Crystal  Symmetry  Method  Remark  Calculated band-gap energy [eV]  experimental value
Li2ZnGaAlS5  C2  HSEsol  -  4.08  -
LiNd3SiS7  P63  DD-r²SCANH  4f levels left out  3.12  -
CuPt2S4  Fd-3m  r2SCAN  -  0.00  -
CoAlO3  R-3  DD-r²SCANH  -  4.90  -
Rb2PtI6  Fm-3m  HSE06 with spin-orbit coupling  -  1.07  optical gap 1.33 eV (powder)
Al2SiS2  P-3m1  QSGW  -  1.85  -
EuMg11Si12O36  Pmm2  HSE06  -  2.32  -
Y2Bi12PtRuO24  P-1  HSE06  -  2.14  -